First-principles data

formula, space group, theory, volume per atom [Å3/atom], lab value
Mg-In-Sn compound Mg2InSn3, "Cmmm, no. 65", r2SCAN, 24.6, -
cobalt beryllium silicide Co3Be2Si, "P-3m1, no. 164", r2SCAN, 9.1, -
Mn2OF3, Pnma, r²SCAN+U, 12.2, -
Y-Sc-Mg compound Y4ScMg3, "P4/mmm, no. 123", r2SCAN, 28.1, -
silver lead fluoride Ag2PbF4, "I4_1/amd, no. 141", r2SCAN, 15.9, -
lanthanum iridium zinc germanide La2Ir4ZnGe3, "P-4m2, no. 115", r2SCAN, 18.6, -
Y4PdSi3, Pmm2, r2SCAN, 22.2, -
strontium yttrium gold sulfide SrYAuS3, "Cmcm, no. 63", r2SCAN, 22.9, -
yttrium magnesium uranium nitride Y2Mg3UN6, "C2/m, no. 12", r2SCAN, 12.8, -
lanthanum scandium sulfide La3Sc2S7, "Cm, no. 8", r2SCAN, 23.4, -
Ca3C3I2, "Cmcm, no. 63", r2SCAN, 22.4, -
magnesium zirconium antimonide MgZrSb, "P4/nmm, no. 129", r2SCAN, 23.3, -
cesium scandium protactinium selenide Cs3Sc2PaSe6, "C2/m, no. 12", r²SCAN+rVV10, 30.1, -
Sr3Mg2, P4/mbm, r2SCAN, 42.7, -
calcium ruthenium tin silicide Ca2Ru2SnSi, "P4mm, no. 99", r2SCAN, 22.0, -
Au6InAl3, P21/m, r2SCAN, 18.5, -
diaspore (aluminum oxide hydroxide), "Pnma, no. 62", r2SCAN, 7.4, volume 7.38 Å³/atom (diffraction)
Ca-Ir-Au compound Ca6Ir2Au, "Immm, no. 71", r2SCAN, 27.1, -
CuAgAu2, I4/mmm, r2SCAN, 16.0, -
neodymium yttrium chloride NdYCl3, "C2/m, no. 12", r²SCAN+rVV10, 27.0, -
barium silver bismuth arsenide Ba2Ag4BiAs3, "P-4m2, no. 115", r²SCAN+rVV10, 24.4, -
CaPd6Bi, P4/mmm, r2SCAN, 17.1, -
thallium tin selenide Tl4SnSe3, "I4/mcm, no. 140", r²SCAN+rVV10, 27.8, -
Rb2CuC2O6, "Fdd2, no. 43", r²SCAN+U, 15.5, -